Calculated properties

[r²SCAN] Pt5Cu2Ni [R-3m]: magnetic moment = 0.25 μB/atom
[SevenNet-l3i5 (machine-learned potential)] SrCdS2O8 [R-3], keeping the SrMgS2O8 lattice: bulk elastic modulus = 78 GPa
[GGA-PBEsol] Mg2NaAlSe4 [I-42m]: effective mass of electrons = 0.20 m_e
[CHGNet 0.3.0+D3(BJ) (machine-learned potential)] C6H4Br2O2Se [Pc], at p = 1.5 GPa: average volume per atom = 12.1 Å³/atom; vs experimental value: C6H4Br2O2Se (Pc) at ambient pressure: volume 13.96 Å³/atom (120 K, diffraction)
[r²SCAN] Ca2Hf2Ni11Pd [I4/mmm]: mass density = 9.156 g/cm³, ⟨dNN⟩ = 2.616 Å, lattice constant a = 5.366 Å, c-axis lattice parameter = 14.98 Å, average distance from the Hf site to its 12 nearest neighbors = 2.641 Å
[r²SCAN] Hf3Rh2PdAl3 [P-62m], under biaxial strain of -3% in the (0001) plane, other dimensions fixed (remark: doubtful): elastic strain energy = 36.72 meV per atom
[optB88-vdW] NbMo4 [C2/m]: calculated VBM–CBM gap = 0.00 eV
[HSE] CuS [P2_1/c], keeping the AuS lattice: calculated VBM–CBM gap = 0.00 eV
[Stillinger-Weber (force field)] ordered Cd0.5Hg0.5S0.5Te0.5 [P3m1], (11-20) plane strained biaxially by +1%: average volume per atom = 29.3 Å³/atom
[vdW-DF2] MgPb3Sn2Te6 [P3m1] (remark: doubtful): effective mass of electrons = 0.18 m_e
[PET-OMat-S+D3(BJ) (machine-learned potential)] ZrSn2S6 [P-31m], P-31m order with 33% unlike pairs: average volume per atom = 22.4 Å³/atom
[GGA-PBEsol] Au2CuTiTe4 [I-42m]: average volume per atom = 28.3 Å³/atom
[DFT-LDA] BSe [F-43m]: average volume per atom = 14.2 Å³/atom
[GGA-PBEsol] Mn3Fe3Pd2Ni4 [P2/m]: average distance from the Pd site to its 12 nearest neighbors = 2.613 Å
[HSE06+D3] C5H13O3P [P2_1/c]: average volume per atom = 8.9 Å³/atom; vs experimental value: volume 8.98 Å³/atom (100 K, diffraction)
[DFT-LDA] CuP2VS6 [P2/c] (remark: not the ground state; doubtful: it includes the strain energy of another functional's geometry): enthalpy of formation = -0.46 eV atom⁻¹